Calculated properties

When InP (F-43m) is measured, the Poisson's ratio is 0.36 and the Knoop hardness is 4.51 GPa. When InP (zincblende, F-43m) is measured, the longitudinal speed of sound is 5.13 km/s (300 K). DFT (PBE) predicts that wurtzite InP has a C13 of 30.77 GPa, a C33 of 119.2 GPa, a C44 of 25.80 GPa, a Poisson's ratio (Voigt–Reuss–Hill average) of 0.279, an empirical-model Hv of 4.654 GPa and a vL (polycrystal) of 4.686 km s⁻¹.
HSE06@PBE gives TaSbO5 (No. 107) a calculated Eg of 3.90 eV.
DFT (PBEsol) predicts that TaSbS5 (No. 107) has a V/N of 32.8 Å^3/atom.
DFT (PBEsol) predicts that Pb2ZrSnO6 (Fm-3m) (remark: doubtful) has a harmonic mean of the directional hole effective masses of 0.764 m₀.
PBE+D3 gives a 2D sheet of GaSe an electron affinity of 3.92 eV.
DFT (PBE) predicts that W3Mo5 (No. 10) (remark: doubtful) has a N(E) within ~0.2 eV of EF of 0.523 states/eV per atom.
When Ga2AlN3 (alloy, P63mc) is measured, the band gap is 4.09 eV (film, photoluminescence peak). DFT-LDA predicts that Ga2AlN3 (No. 156) has a calculated lowest direct bandgap of 2.519 eV.
DFT-LDA gives a sheet of WReS4 (+2% uniaxial strain in its plane, at right angles to a shortest lattice vector) a N(E) within ~0.2 eV of EF of 0.440 states/eV per atom, an energy difference ΔE with respect to the unstrained lattice of 2.715 meV per atom and a uniaxial membrane stress (negative in compression) of 1.883 N/m.